Simulation summary

compound, symmetry, case, functional, remark, result, experiment
Cu7Fe, I4/mmm, -, optB88-vdW, -, density of states N(E) averaged over approximately EF ± 0.4 eV 0.671 states/eV per atom; highest spin magnetic moment among all atomic sites 2.498 Bohr magnetons, -
MgCd7S4Se4, "P3m1, No. 156", -, PET-OMat-S (machine-learned potential), -, lowest zone-center optical phonon frequency (negative if imaginary) 19.33 cm-1, -
manganese copper arsenide MnCu5As, "P4/mmm, No. 123", at p = 20 GPa, DFT-PBEsol, -, density of states N(E) averaged over approximately EF ± 0.2 eV 0.530 states/eV per atom; spin polarization near the Fermi level -29.38 %; highest spin magnetic moment among all atomic sites 3.328 Bohr magnetons, -
Ti3AuIn2 intermetallic, "P4/mmm, No. 123", -3% equibiaxial strain in (001), PET-OMat-S (machine-learned potential), -, strain energy per atom 17.61 meV per atom; average in-plane stress (σxx + σyy)/2 (tensile > 0) -5.268 GPa, -
niobium ruthenium silicide NbRuSi, "P-62m, No. 189", -, mBEEF, -, formation energy from the elements -0.66 eV atom⁻¹, -
lanthanum vanadium sulfide LaVS4, "I41/a, No. 88", -, DFT-PBEsol, -, calculated lowest direct bandgap 0.687 eV, -
Cs2MnBr4, I4/mmm, -, DFT-r2SCAN, not the ground state, bulk elastic modulus 18 GPa, -
In5AlAs4Sb2, "P3m1, No. 156", -, DFT-r2SCAN, -, calculated density 5.335 g/cc; mean NN distance 2.640 angstrom; a-axis length 4.373 angstrom; c-axis lattice parameter 21.51 angstrom; average of the 4 shortest interatomic distances from the Al site 2.573 angstrom, -
Zn4P6N12S, "I-43m, No. 217", -, DFT-r2SCAN, doubtful, directional harmonic mean hole mass ⟨1/mh*⟩⁻¹ 2.016 m₀, -
AgMn2SbTe4, "I-42m, No. 121", in the AgCu2SbTe4 lattice, DFT (LDA), -, net spin moment 1.09 μ_B/atom, -
strontium ruthenium iron oxide Sr3RuFe2O9, "P4/mmm, No. 123", -, SevenNet-l3i5 (machine-learned potential), -, atomic volume 12.3 Å³ per atom, -
manganese iron carbide Mn5FeC2, "Pmn21, No. 31", at p = 6 GPa, SevenNet-l3i5 (machine-learned potential), -, atomic volume 9.0 Å³ per atom, -
francium sodium lithium selenide Fr2NaLiSe2, "P-4m2, No. 115", uniaxial strain ε = +3% along [100], DFT-HSE06, -, "calculated lowest direct bandgap 2.716 eV; 50th-percentile optical transition energy 6.438 eV; strain energy per atom 1.862 meV per atom; uniaxial stress (+ tensile, − compressive) 0.652 GPa", -
AlB2-type TaB2, "P6/mmm, No. 191", "biaxially strained by +3% in the (10-10) plane, cell otherwise fixed", PBEsol+SOC, -, density of states N(E) averaged over approximately EF ± 0.2 eV 0.371 states/eV per atom; average band velocity magnitude at EF 7.847 10⁵ m/s, -
V2PdCu, P4/mmm, -, DFT-HSE06, without LO-TO splitting, top zone-centre optical mode 260 cm-1, -
LaZnGeI, "R-3m, No. 166", -, r2SCAN+D3(BJ), -, atomic volume 29.0 Å³ per atom, -
Pt2Si3, P63/mmc, -0.5% uniaxial strain along [11-20], LDA (VWN), -, density of states N(E) averaged over approximately EF ± 0.2 eV 0.303 states/eV per atom, -
cubic CsPbCl3, "Pm-3m, No. 221", "biaxially strained by -3% in the (001) plane, cell otherwise fixed", DFT-PBEsol, -, lowest zone-center optical phonon frequency (negative if imaginary) -30.65 cm-1, -
MgMnRhPt intermetallic, "F-43m, No. 216", -, HSEsol, -, "C44 102.0 GPa; highest spin magnetic moment among all atomic sites 4.265 Bohr magnetons; VRH Poisson's ratio 0.281; polycrystalline P-wave velocity 4.973 km s⁻¹; speed of sound (shear waves, polycrystal) 2.744 km s⁻¹; θD^el 373.5 K", -
W6Ni7, R-3m, +1.5% biaxial strain in the (0001) plane, PET-OMat-S (machine-learned potential), -, strain energy per atom 8.213 meV per atom; average in-plane stress (σxx + σyy)/2 (tensile > 0) 6.567 GPa, -
strontium copper oxide SrCuO2, "Cmcm, No. 63", at p = 5 GPa, WC, -, density of states N(E) averaged over approximately EF ± 0.2 eV 0.168 states/eV per atom, -
tantalum arsenide TaAs2, "C2/m, No. 12", +2% equibiaxial strain in (001), DFT-r2SCAN, -, a-axis length 9.555 angstrom; cell parameter along the b axis 3.490 angstrom; c-axis lattice parameter 7.794 angstrom; calculated density 9.836 g/cc; mean NN distance 2.626 angstrom; shortest Ta–neighbor distance in the first coordination shell 2.675 angstrom, "TaAs2 (monoclinic OsGe2-type, C2/m): a = 9.337, b = 3.385, c = 7.771 Å (C2/m setting, powder XRD, on the paper's own axes); unstrained TaAs2 (NbAs2 type, C2/m): density = 10.34 g/cm³ (X-ray density, X-ray diffraction)"
TaCoNiGa, F-43m, on the lattice of TaCoNiAl, DFT (LDA), -, net spin moment 0.00 μ_B/atom, -
magnesium palladium boride Mg2Pd6B, "Fm-3m, No. 225", -, PET-MAD-S 1.6 (machine-learned potential), -, formation energy from the elements -0.60 eV atom⁻¹, -